Formula  Symmetry  System  observed  Method  Remark  Result
Ga2YZn2  I4/mmm, #139  at p = 3 GPa  -  hybrid DFT (HSE06)  -  volume 17.7 Å³ per atom
KLi2S2SbSe2  Fmm2, #42  -  -  DFT (r2SCAN)  -  static dielectric constant 7.8
calcite-type BGaO3  -  +0.8% [0001] uniaxial strain  -  PET-MAD-S 1.6 (machine-learned potential)  -  energy relative to the unstrained cell 0.439 meV/atom; uniaxial stress, positive in tension 2.011 GPa
TiP-type ZrAs  P63/mmc  at 2.5 GPa  ZrAs (P63/mmc) at ambient pressure: volume = 20.16 Å³/atom (diffraction)  optPBE-vdW  -  volume 20.5 Å³ per atom
cubic spinel Ge2N4Si  -  -  -  DFT-PBEsol  without LO-TO splitting  highest zone-center phonon frequency 856 cm⁻¹
Be3Cd5Se4Te4  R3m, #160  -  -  DFT (r2SCAN)  -  volume 27.3 Å³ per atom
CGeSn2  P63mc, #186  -  -  PET-MAD-S 1.6 (machine-learned potential)  -  elastic constant C44 32.17 GPa; Poisson's ratio (Hill average) 0.278; Vickers hardness (empirical estimate) 5.637 GPa; longitudinal speed of sound in a polycrystal 4.456 km/s; transverse speed of sound in a polycrystal 2.472 km/s; elastic Debye temperature 293.1 K
Br  Fmmm  at 2 GPa  -  HSE06+D3(BJ)  -  theoretical band gap 0.76 eV